Calculated properties

Gd2InO2 (I4/mmm)
functional: WC
density of states within about 0.2 eV of the Fermi level: 0.692 states/eV per atom
spin polarisation near the Fermi level: -14.63 %
largest spin moment on one atom: 6.865 μB

Ag₂B (No. 194)
functional: DFT (r2SCAN)
calculated band gap: 0.00 eV

UPt2In (I4/mmm)
functional: PBEsol+SOC
magnetic moment: 0.00 μB per atom

ordered BaSi₀.₂₅Ge₀.₇₅ (No. 8)
functional: DFT (r2SCAN)
density of states within about 0.2 eV of the Fermi level: 0.283 states/eV per atom

UCo3 (R-3m), +4.5% biaxial strain in the (0001) plane
functional: DFT (r2SCAN)
volume: 13.6 Å³ per atom

V2CrRuN4 (P3m1), -3.6% uniaxial strain along [1-100]
functional: DFT (r2SCAN)
mean transverse strain: 0.881 %

VNi (P4/mmm)
functional: DFT-PBEsol
bulk modulus: 227 GPa

ordered Cd₀.₂₅Hg₀.₇₅S₀.₅Te₀.₂₅Se₀.₂₅ (No. 44), Imm2-ordered, unlike-pair fraction 50%
functional: DFT (r2SCAN)
density: 7.021 g/cm³
mean distance to the nearest neighbour: 2.625 Å
lattice constant a: 8.702 Å
lattice constant b: 8.715 Å
lattice constant c: 12.29 Å

Mo₅CrN₆ (No. 12)
functional: DFT-PBEsol
remark: without LO-TO splitting
highest zone-center phonon: 616 cm⁻¹

CdZn₅Se₂Te₄ (No. 156), in the unit cell of MgZn₅Se₂Te₄
functional: MVS
hole mass (harmonic mean over directions): 0.462 m_e

Ni₃Sb (No. 194), at 5 GPa
functional: LAK
density of states within about 0.2 eV of the Fermi level: 0.710 states/eV per atom

SiSe2 (P-3m1)
functional: DFT (LDA)
calculated band gap: 0.25 eV
measured: SiSe2 (phase not stated): band gap = 2.4 eV

HfSn2WSe8 (P3m1)
functional: r2SCAN+rVV10
density: 6.907 g/cm³
mean distance to the nearest neighbour: 2.656 Å
lattice constant a: 3.708 Å
lattice constant c: 24.86 Å
mean distance from the W site to its 6 nearest neighbours: 2.602 Å

FePbGe (Ima2)
functional: DFT-PBEsol
density: 10.69 g/cm³
mean distance to the nearest neighbour: 2.634 Å
lattice constant a: 5.177 Å
lattice constant b: 6.387 Å
lattice constant c: 6.307 Å
mean distance from the Ge site to its 15 nearest neighbours: 3.093 Å

L10 FePt (P4/mmm)
functional: DFT (LDA)
volume: 13.1 Å³ per atom
measured: volume = 13.80 Å³/atom (diffraction)

h-boron nitride (No. 194), uniaxial [11̄00] strain of -2.4%
functional: GFN1-xTB (tight binding)
remark: doubtful
hole mass (harmonic mean over directions): 1.233 m_e

AuIn₂ (No. 62)
functional: DFT-PBEsol
volume: 21.8 Å³ per atom
measured: AuIn2 (Fm-3m): volume = 22.91 Å³/atom (diffraction)

hexagonal tungsten monocarbide (No. 187), uniaxial [112̄0] strain of +3%
functional: PET-OMat-S (machine-learned potential)
energy relative to the unstrained cell: 16.84 meV/atom
uniaxial stress, positive in tension: 15.99 GPa

Cu₂CdSiSSe₃ (No. 8)
functional: DFT-PBEsol
calculated smallest direct gap: 0.513 eV

EuAuBi (No. 194)
functional: DFT (r2SCAN)
volume: 28.4 Å³ per atom

ordered Zn₀.₅Cd₀.₅O₂ (No. 14)
functional: DD-RSH-CAM
calculated band gap: 5.24 eV

Li₃Zn (No. 225)
functional: DFT (r2SCAN)
elastic constant C44: 20.37 GPa
Poisson's ratio (Hill average): 0.343

CoTeO (P4/nmm)
functional: OFR2
volume: 17.3 Å³ per atom

Ba6Se4S (C2/m), -2% biaxial strain in the (100) plane
functional: DFT (r2SCAN)
volume: 38.3 Å³ per atom